DFT results

When BaV2O6 (C222) is measured, the formation enthalpy is -2280 kJ/mol, or -2.63 eV/atom (298 K, thermochemical tables).
Task: estimate the r²SCAN result for barium metavanadate (space group P-31m).
Answer: heat of formation -2.75 eV per atom

Task: estimate the r2SCAN+U result for SrMn6O11 (space group Cmc2_1).
Answer: heat of formation -2.13 eV per atom

Q: What does r²SCAN give for Ca3ZnGa3 (space group C2/m)?
A: The heat of formation is -0.50 eV per atom.

Q: What does r²SCAN give for Zr12In3Bi (space group Pmmm)?
A: The heat of formation is -0.28 eV per atom.

Q: What does r²SCAN give for RbTl2Ga3F12 (space group R-3m)?
A: The heat of formation is -2.76 eV per atom.

Q: What does r²SCAN give for Y2RhSi3 (space group P63/mmc)?
A: The heat of formation is -1.00 eV per atom.

Q: What does r²SCAN give for NiTiS2 (space group Pnma)?
A: The heat of formation is -1.19 eV per atom.

Task: estimate the r²SCAN result for CdSnO3 (space group Pnma).
Answer: heat of formation -1.64 eV per atom